Computed values

According to r2SCAN+DMFT at 600 K with a fixed double counting, paramagnetic, orthorhombic La4NiTi2N7 (space group Immm) has a paramagnet's gap by DMFT of 0.0 eV, a mass enhancement by DMFT of 1.15, an electronic heat capacity coefficient γ by DMFT, per formula unit of 7.0 mJ/(mol K²), a largest instantaneous local moment along one axis by DMFT of 1.05 μB and a paramagnet's largest lasting local moment along one axis by DMFT of 0.14 μB. According to r2SCAN, tetragonal SrTa3Au (space group P4/nmm) has a magnetic moment of 0.0 μB/atom. According to r2SCAN+rVV10, hexagonal NiRh2Sb3 (space group P63/mmc) has a volume of 19 Å³/atom. At the r2SCAN+rVV10 level, CuHgPo2 (space group R-3m) shows a relative energy of the chalcopyrite form of 1 meV per atom. At the PET-MAD, harmonic, on a structure that the potential relaxed and DFT didn't level, orthorhombic LaScHfO5 (space group Pnma) shows a lowest optical phonon at Γ (negative if imaginary) by a learned potential of 49 cm⁻¹, a highest phonon at Γ without the LO shift by a learned potential of 728 cm⁻¹, a lowest phonon among the waves that double the cell (negative if imaginary) by a learned potential of 38 cm⁻¹, a most imaginary phonon (negative, or 0 if there is none) by a learned potential of 0 cm⁻¹, a top of the phonon spectrum by a learned potential of 743 cm⁻¹ and a mean phonon frequency by a learned potential of 330 cm⁻¹. At the r2SCAN level, tetragonal Ca4As2Te (space group I-42d) shows a formation energy of -1.5 eV/atom. At the r2SCAN level, Ba2Sr2BeO5 (space group P-3m1) shows a magnetic moment of 0.0 μB/atom. At the r2SCAN+rVV10 level, SnMo2O5 (space group Pmmm) shows a magnetic moment of 0.0 μB/atom. At the r2SCAN0 level, NaNdF4 (space group P3) shows a formation energy of -4.1 eV/atom. As measured, NaNdF4 (alloy, P-6) has a formation enthalpy of -2295 kJ/mol (298 K, oxide melt solution calorimetry). According to r2SCAN, hexagonal Mg2InC (space group P63/mmc) has a density of 3.90 g/cm³, an energy above competing phases of 427 meV/atom, a cohesive energy of 3.03 eV/atom and a states at Fermi level of 0.45 per eV per atom. According to r2SCAN, tetragonal CaTi4O9 (space group P4/n) has a volume of 12 Å³/atom. According to r2SCAN, a (2 1 0)-oriented surface of orthorhombic SnGe (space group Pnnm) has a work function of 4.6 eV. At the r2SCAN level, orthorhombic CoVWN4 (space group Ima2) shows a magnetic moment of 0.0 μB/atom. At the r2SCAN+rVV10 level, monoclinic LuAg3Br6 (space group P21/c) shows a magnetic moment of 0.0 μB/atom. According to r2SCAN+rVV10, HgGaTeSeI (space group Cm) has a shear modulus of 12 GPa and a Young's modulus of 30 GPa. At the r2SCAN level, tetragonal Cr2CoNi2Be20Al5 (space group I-4m2) shows a shear modulus of 148.1 GPa and a Young's modulus of 330 GPa.